We ran DFT (PBEsol) on YTi2S4I (space group P4/mmm) and found that its cell volume per atom is 25 A^3/atom. When matlockite PbFCl is calculated with DFT (r2SCAN), the cell volume per atom is 20 A^3/atom. In experiments on PbFCl (P4/nmm), the volume is 20.32 Å³/atom (diffraction). We ran DFT (PBE) on Zn2SSe (space group No. 160) and found that its cell volume per atom is 22 A^3/atom. We ran DFT (LDA) on SnHfO4 (space group No. 65) (-0.5% uniaxial strain along [010]) and found that its cell volume per atom is 12 A^3/atom. When MgZnO2 (space group C2) is calculated with DFT (PBEsol), the cell volume per atom is 10 A^3/atom. When SnSi5Ge6 (space group No. 8) (+2.4% uniaxial strain along [100]) is calculated with DFT (PBE), the cell volume per atom is 24 A^3/atom. When cubic lead hafnate is calculated with PET-OMAD-S (machine-learned potential), the cell volume per atom is 14 A^3/atom. When PbHfO3 (Pbam) is measured, the volume is 14.12 Å³/atom (diffraction). We ran DFT (PBE) on Ga5As2Sb3 (space group No. 160) (+3% uniaxial strain along [0001]) and found that its cell volume per atom is 28 A^3/atom.